Computed values

Calculations on the cesium scandium selenide CsScSe₂ (#15) with HSEsol yield a calculated band gap of 2.91 eV.
With HSE06, we obtain for SnPbMg2SeTe3 (Pm) a calculated band gap of 1.50 eV.
With PBEsol0+SOC, we obtain for BiCsSTe (#160) a calculated band gap of 1.72 eV.
Calculations on HfZrO4 (Pmn21) with DSH yield a calculated band gap of 5.36 eV.
With PBEsol+D3(BJ)+U, we obtain for C2MgN2S2 (P21/c) (on the lattice of C2HgN2S2) a calculated band gap of 2.84 eV.
With HSE06+D3(BJ), we obtain for GeSSe₅Sn₂ (#156) (under +3.6% shear between [112̄0] and [11̄00]) a calculated band gap of 0.52 eV.
With HSE06, we obtain for ordered Hf₀.₅Ti₁.₅C (#6) a calculated band gap of 0.00 eV.
With QSGW, we obtain for the sodium magnesium mercury fluoride Na₂MgHgF₆ (#146) a calculated band gap of 8.52 eV.
With HSEsol, we obtain for PbHgSSe (P3m1) a calculated band gap of 1.35 eV.
Calculations on MgGeN2 (R-3m) with GW (G0W0@PBE) yield a calculated band gap of 3.66 eV. Experiment gives MgGeN2 (Pna21) a band gap of 4.28 eV (film, optical transmittance).
With HSE06, we obtain for the iron silver oxide Fe₃Ag₃O₄ (#166) (remark: not the ground state) a calculated band gap of 0.00 eV.
Calculations on ScRuCo2C (P4/mmm) with HISS yield a calculated band gap of 0.00 eV.
Calculations on the titanium tin selenide TiSn₂Se₆ (#12) (-2.4% [010] uniaxial strain) with MN15-L yield a calculated band gap of 0.21 eV.
With HSE12, we obtain for InGa₂Zn intermetallic (#47) a calculated band gap of 0.00 eV.
With B1WC, we obtain for Cu2GaAlSe4 (I-42m) a calculated band gap of 1.36 eV. Experiment gives CuAl0.5Ga0.5Se2 (alloy) a band gap of 2.21 eV (single crystal, 10 K, from A exciton series, wavelength-modulated reflectivity).
Calculations on AlSc₃Ru₂ intermetallic (#123) with revTPSS yield a calculated band gap of 0.00 eV.
With HSE06, we obtain for Sr₂Ir₃Rh intermetallic (#166) a calculated band gap of 0.00 eV.
Calculations on BaAuSn intermetallic (#194) (-0.75% (112̄0) biaxial strain) with TASK yield a calculated band gap of 0.00 eV.
Calculations on Ag2Ge (P-1) with HSEsol yield a calculated band gap of 0.00 eV.
With mBJ, we obtain for Te (tellurium) (#152) (under +4.5% shear between [0001] and [11̄00]) a calculated band gap of 0.54 eV. In the lab, unstrained Te (P3121) shows a band gap of 0.33 eV (0 K).
Calculations on NbW2CN2 (Amm2) with rMS-RPBEl yield a calculated band gap of 0.00 eV.
Calculations on V4AgAlC2 (P-6m2) with PBEsol yield a calculated band gap of 0.00 eV.
Calculations on WMo3S6Te2 (P3m1) (+2.4% biaxial strain in the (0001) plane, other dimensions held) with HSE06 yield a calculated band gap of 0.48 eV.
With rVV10, we obtain for ordered Hf₀.₅Ti₀.₅Se₂ (#10) a calculated band gap of 0.00 eV.
Calculations on Pd₃Al intermetallic (#194) (cell parameters taken from Ag₃Al) with HSE06 yield a calculated band gap of 0.00 eV.
Calculations on CaMg3Ta2N6 (P1) (on the lattice of CaMg3As2N6) with SCAN yield a calculated band gap of 3.34 eV.
With HSE06, we obtain for the copper silver germanide Cu₄Ag₄Ge (#139) a calculated band gap of 0.00 eV.
With DD-r2SCANH, we obtain for the lithium indium gallium selenide Li₂InGaSe₄ (#82) (+2% [001] uniaxial strain) a calculated band gap of 3.42 eV.
With PBEsol, we obtain for Pt₉Al₂In intermetallic (#164) a calculated band gap of 0.00 eV.
With HSE06, we obtain for the lithium barium tin oxide Li₂BaSnO₄ (#121) a calculated band gap of 4.42 eV.
Calculations on the hafnium platinum oxide HfPt₂O₆ (#162) with r2SCAN yield a calculated band gap of 2.04 eV.
Calculations on BeTe (beryllium telluride) (#216) with LDA yield a calculated band gap of 1.92 eV. When it is measured, the band gap is 2.8 eV (zinc blende, 300 K, indirect, optical reflection).